HI3O8 (P21/c): calculated and measured properties

Formation energy
- lab: -385.8 kJ/mol, or -0.3332 eV/atom (formation enthalpy, 298 K)
- calculated, r2SCAN+D4: -0.375 eV/atom
- calculated, r2SCAN+rVV10: -0.397 eV/atom

Volume
- lab: 13.78 Å³/atom (299 K, diffraction)
- calculated, r2SCAN+rVV10: 13.34 Å³/atom
- calculated, r2SCAN+D4: 13.57 Å³/atom